Calculated properties

With MACE-MPA-0 (machine-learned potential), we obtain for RhCo₄ [#71] a formation enthalpy of 0.0 eV per atom.
Calculations on the (11-20) surface plane of CdBe₄S₃Se₂ [#160] (3.6 Å thick film) with PBEsol yield a surface energy per unit area of 0.4 J/m^2.
With PBE, we obtain for a neutral Ga vacancy in GaAlO3 [R32] (40-atom cell) a net spin magnetic moment per cell of 3 Bohr magnetons and a largest atomic spin magnetic moment of 0.417 Bohr magnetons.
Calculations on Ta_{Re} in ReO₃ [#182] (doped at 1 in 6, biaxially strained by +1.5% in the (0001) plane) with PBEsol yield an electronic DOS in a window of about ±0.4 eV centered on the Fermi energy of 0.251 states/eV per atom.
Calculations on a (010) film of BeNi3Al2 (about 12 Å thick ({110} on the underlying cubic axes), with In for the outermost Al) with PBEsol yield an electronic DOS in a window of about ±0.2 eV centered on the Fermi energy of 0.544 states/eV per atom.
With PBE, we obtain for NbC [F-43m] a formation enthalpy of 0.0 eV per atom. Experiment gives NbC (Fm-3m) a formation enthalpy of -138.9 kJ/mol (298 K).
Calculations on the (001) surface plane of Ti₂CrN₃ [#71] (8.8 Å thick film) with r2SCAN yield a work function Φ of 3.2 eV.
Calculations on the (100) surface plane of D022 VAl₃ (9.4 Å thick film) with r2SCAN yield a work function Φ of 4.4 eV.
With PBE+D3(BJ), we obtain for SbNbO4 [Pmn21] a cell volume per atom of 15 A^3/atom. In the lab, SbNbO4 (Pna21) shows a volume of 13.47 Å³/atom (diffraction).
Calculations on the (11-20) surface plane of RuNiSi₄ [#166] (3.9 Å thick film) with PBE yield a work function Φ of 4.6 eV.
Calculations on In_{Pb} in NaPb₃ [#221] (x_In = 16.7%) with LDA yield an electronic DOS in a window of about ±0.4 eV centered on the Fermi energy of 0.444 states/eV per atom.
Calculations on the (11-20) surface plane of CdZnSeTe [#160] (4.3 Å thick film) with PBEsol yield an average nearest-neighbor distance of 2.473 Å, a film thickness (nucleus to nucleus) of 2.638 Å and a separation of the closest pair of atoms of 2.389 Å.